According to r2SCAN meta-GGA, CuNb2Sb3 (P-4m2) has a cell parameter a of 3.764 Å, a c lattice constant of 8.394 Å, a ρ$_{calc}$ of 8.581 g/cc, a mean NN distance of 2.791 Å and a mean Nb–neighbor distance (9 nearest neighbors) of 2.882 Å. At the r2SCAN meta-GGA level, Co$_3$Si$_5$Zr$_2$ (#15) shows a cell parameter a of 11.97 Å, a cell length b of 9.331 Å and a c lattice constant of 5.465 Å. At the r2SCAN meta-GGA level, Zr2GaC (R-3m) shows a cell parameter a of 3.333 Å, a c lattice constant of 21.03 Å, a ρ$_{calc}$ of 6.507 g/cc, a mean NN distance of 2.467 Å and a shortest interatomic distance of 2.307 Å. At the HSE06 hybrid DFT level, BeCd$_3$Mg$_2$Te$_6$ (#156) shows a cell parameter a of 4.505 Å and a c lattice constant of 22.29 Å. According to GGA-PBEsol, $\mathrm{Zr_{Hf}}$ (site 2 of 3) in C$_5$Hf$_6$ (#166) (site fraction 1/18) has a cell parameter a of 3.583 Å, a c lattice constant of 42.12 Å, a mean distance between the dopant and its 4 nearest neighbours of 2.279 Å and a lattice volume change on a per-atom basis of 0.240 %. According to r2SCAN meta-GGA, $\mathrm{Cu_{Si}}$ in Sc$_5$Si$_3$ (#193) (site fraction 1/12) has a cell parameter a of 7.888 Å, a c lattice constant of 5.832 Å, a mean distance between the dopant and its 11 nearest neighbours of 2.958 Å and a lattice volume change on a per-atom basis of 0.115 %. At the r2SCAN+D3(BJ) level, ordered Cd$_{0.5}$Zn$_{0.5}$Sn$_3$O$_4$ (#6) shows a cell parameter a of 4.684 Å, a cell length b of 3.340 Å and a c lattice constant of 16.20 Å. At the r2SCAN+D3(BJ) level, $\mathrm{Ga_{Sn}}$ (site 3 of 3) in NbS$_7$SeSn$_3$ (#156) (site fraction 1/9) shows a cell parameter a of 3.585 Å, a c lattice constant of 23.86 Å, a mean distance between the dopant and its 6 nearest neighbours of 2.473 Å and a lattice volume change on a per-atom basis of -1.885 %. At the r2SCAN meta-GGA level, $\mathrm{Ga_{Hg}}$ in AgCuHgSe$_4$Si (#82) (site fraction 1/4) shows a cell parameter a of 5.872 Å, a c lattice constant of 11.12 Å, a mean distance between the dopant and its 4 nearest neighbours of 2.628 Å and a lattice volume change on a per-atom basis of -0.471 %. At the r2SCAN meta-GGA level, Mg2IrInO6 (R3) (remark: not the ground state) shows a cell parameter a of 5.219 Å and a c lattice constant of 14.02 Å. According to r2SCAN meta-GGA, Rb substituting for Ba (site 1 of 2) in 9R-BaRuO3 (R-3m) (11.1% Rb) has a cell parameter a of 5.755 Å, a c lattice constant of 21.56 Å, a mean distance between the dopant and its 12 nearest neighbours of 2.940 Å and a lattice volume change on a per-atom basis of 0.139 %. At the r2SCAN meta-GGA level, Ti3NiS6 (P-31c) shows a cell parameter a of 5.882 Å and a c lattice constant of 11.29 Å. Experimentally, Ti3NiS6 (P-31c) has a = 5.88, c = 11.32 Å (diffraction). At the r2SCAN meta-GGA level, Zn replacing B (site 1 of 6) in B8N3P4As (#25) (dopant: Zn, 6.25%) shows a cell parameter a of 3.023 Å, a cell length b of 6.185 Å, a c lattice constant of 8.553 Å, a mean distance between the dopant and its 2 nearest neighbours of 1.926 Å and a lattice volume change on a per-atom basis of 3.921 %. According to r2SCAN meta-GGA, $\mathrm{Ge_{P}}$ in Al$_2$As$_5$Ga$_4$P (#146) (site fraction 1/4) has a cell parameter a of 6.891 Å, a c lattice constant of 19.68 Å, a mean distance between the dopant and its 4 nearest neighbours of 2.418 Å and a lattice volume change on a per-atom basis of 0.573 %. According to r2SCAN meta-GGA, P substituting for Se (site 3 of 3) in Cd4Se3Te (R3m) (1 in 12) has a cell parameter a of 4.381 Å, a c lattice constant of 43.45 Å, a mean distance between the dopant and its 4 nearest neighbours of 2.510 Å and a lattice volume change on a per-atom basis of -0.902 %. According to r2SCAN meta-GGA, ordered W$_{0.125}$Mo$_{0.875}$ (#123) has a cell parameter a of 4.461 Å and a c lattice constant of 6.300 Å. According to r2SCAN meta-GGA, $\mathrm{La_{Ca}}$ in Ba$_2$CaO$_6$Se (#225) (site fraction 1/4) has a cell parameter a of 8.295 Å, a mean distance between the dopant and its 6 nearest neighbours of 2.326 Å and a lattice volume change on a per-atom basis of 3.407 %. At the r2SCAN meta-GGA level, $\mathrm{Lu_{Mn}}$ in BMn (#63) (Lu doping level: 8.33%) shows a cell parameter a of 3.037 Å, a cell length b of 7.840 Å, a c lattice constant of 2.971 Å, a mean distance between the dopant and its 7 nearest neighbours of 2.373 Å and a lattice volume change on a per-atom basis of 5.996 %. According to r2SCAN meta-GGA, In$_2$MgSc$_3$ (#164) has a cell parameter a of 5.013 Å, a c lattice constant of 12.31 Å, a ρ$_{calc}$ of 4.819 g/cc, a mean NN distance of 3.030 Å and a shortest interatomic distance of 2.990 Å. According to r2SCAN meta-GGA, $\mathrm{Hf_{Zr}}$ in CaMn$_4$Si$_4$Zr (#123) (site fraction 1/4) has a cell parameter a of 3.816 Å, a c lattice constant of 10.51 Å, a mean distance between the dopant and its 16 nearest neighbours of 3.060 Å and a lattice volume change on a per-atom basis of -0.260 %. At the r2SCAN meta-GGA level, Au$_2$Ca$_2$GaMg$_3$ (#8) shows a cell parameter a of 10.45 Å, a cell length b of 4.381 Å and a c lattice constant of 7.929 Å. According to GGA-PBEsol, a (10-10) film of MgIn2As2 (about 10 Å thick (on the ordered crystal's own axes)) has a cell parameter a of 4.057 Å, a cell length b of 17.20 Å, a mean NN distance of 2.694 Å and a thickness d from the bottommost to the topmost atom of 10.72 Å. At the HSE06 hybrid DFT level, AlAs$_2$Ga$_2$Sb (#44) shows a cell parameter a of 4.130 Å, a cell length b of 12.38 Å, a c lattice constant of 5.841 Å, a ρ$_{calc}$ of 4.871 g/cc, a mean NN distance of 2.492 Å and a mean Al–neighbor distance (4 nearest neighbors) of 2.545 Å. According to r2SCAN meta-GGA, CoGeTi (#62) has a cell parameter a of 6.203 Å, a cell length b of 3.779 Å and a c lattice constant of 6.950 Å.